Simulation summary

- brown phase BaCuNd$_{2}$O$_{5}$: PBE+D3 high-frequency relative permittivity 5.60
- BeAlSiO4(OH) (space group P21/c): r2SCANh high-frequency relative permittivity 2.69
- strontiofluorite (F$_{2}$Sr): PBE+D3 high-frequency relative permittivity 2.24 [experiment: electronic permittivity 2.08 (fluorite)]
- CdCl2-type NiCl2 (space group R-3m): PBE0 high-frequency relative permittivity 3.09
- cubic AlSb: RPBE high-frequency relative permittivity 11.9 [experiment: electronic permittivity 10.2 (cubic)]
- rock-salt CaS (space group Fm-3m): revPBE+D3 high-frequency relative permittivity 5.03
- Bi2O2Se (space group I4/mmm), on the r2SCAN structure: r2SCAN with spin-orbit coupling (remark: by independent particles and with the shift to HSE06's gap) high-frequency relative permittivity 11.6 [experiment: electronic permittivity 13.3 (single crystal, in the basal plane, infrared reflectivity fit)]
- rock-salt AgCl (space group Fm-3m): DFT-LDA high-frequency relative permittivity 5.86 [experiment: electronic permittivity 3.97]
- monoclinic Ba$_{3}$O$_{13}$V$_{4}$ (space group C2/c), structure relaxed with r2SCAN+rVV10: r2SCAN meta-GGA high-frequency relative permittivity 3.38
- green phase BaCuO$_{5}$Tm$_{2}$, structure relaxed with r2SCAN+rVV10: HSE06 hybrid DFT (remark: on the structure from r²SCAN+rVV10) high-frequency relative permittivity 4.20
- orthorhombic Na$_{2}$O$_{7}$W$_{2}$ (space group Cmce): r2SCAN meta-GGA high-frequency relative permittivity 3.09
- orthorhombic BaCuO$_{5}$Sm$_{2}$ (space group Pnma): revPBE+D3 high-frequency relative permittivity 6.57
- pyrite FeS$_{2}$: PBE+U high-frequency relative permittivity 9.10 [experiment: electronic permittivity 19.8 (298 K)]
- melilite-type Ca$_{2}$MgO$_{7}$Si$_{2}$: DFT (PBE) high-frequency relative permittivity 2.89
- B2 ClCs, structure relaxed with r2SCAN+rVV10: r2SCAN+rVV10 with independent particles and HSE06's gap high-frequency relative permittivity 2.84 [experiment: electronic permittivity 2.62 (square of refractive index)]
- CaTa2O6 (space group Pnma): revPBE high-frequency relative permittivity 4.84
- cubic SZn, r2SCAN-optimized structure: DFT (PBEsol) (remark: on the structure from r²SCAN) high-frequency relative permittivity 6.10 [experiment: electronic permittivity 5.07 (zincblende)]
- rock-salt BaS (space group Fm-3m): revPBE high-frequency relative permittivity 4.60 [experiment: electronic permittivity 4.64 (rock-salt)]
- NaCl-type CaSe, structure relaxed with r2SCAN+rVV10: r2SCAN+rVV10 with independent particles and HSE06's gap high-frequency relative permittivity 5.00 [experiment: electronic permittivity 5.1 (rock-salt)]
- monoclinic NiO$_{4}$W: BLYP high-frequency relative permittivity 7.96
- YAP (AlO$_{3}$Y): r2SCAN meta-GGA high-frequency relative permittivity 3.84 [experiment: electronic permittivity 3.625 (orthorhombic distorted perovskite (Pbnm), single crystal, along b, 300 K, spectroscopic ellipsometry)]
- orthorhombic Br$_{3}$CsPb (space group Pnma): r2SCANh high-frequency relative permittivity 3.86
- MgGa2S4 (space group C2/c): HSE06+D3 high-frequency relative permittivity 5.15
- wurtzite BeO (space group P6$_{3}$mc): HSEsol high-frequency relative permittivity 2.95 [experiment: electronic permittivity 3 (alpha, 300 K, approximate)]
- Ba3ZnSb2O9 (space group P63/mmc): HSEsol high-frequency relative permittivity 3.79
- hexagonal perovskite Ba$_{3}$MgO$_{9}$Sb$_{2}$: PBE0 high-frequency relative permittivity 3.54
- orthorhombic B$_{2}$Ni$_{3}$O$_{6}$ (space group Pnnm): PBE0 high-frequency relative permittivity 3.59
- rock-salt CaO: HSE06 hybrid DFT high-frequency relative permittivity 3.34 [experiment: electronic permittivity 3.33 (rocksalt)]
- tetragonal B$_{2}$CuO$_{4}$ (space group I$\bar{4}$2d), structure relaxed with r2SCAN+D3: HSE06 hybrid DFT (remark: on the structure from r²SCAN+D3) high-frequency relative permittivity 3.15
- zinc-blende AlP (space group F-43m): HSEsol high-frequency relative permittivity 7.31 [experiment: electronic permittivity 7.5 (sphalerite, derived from refractive index measurements)]
- orthorhombic B$_{2}$CaO$_{8}$Si$_{2}$ (space group Pnma): DFT-LDA high-frequency relative permittivity 2.89
- chalcopyrite CuGaS$_{2}$: r2SCAN meta-GGA high-frequency relative permittivity 7.43 [experiment: electronic permittivity 6.15 (chalcopyrite)]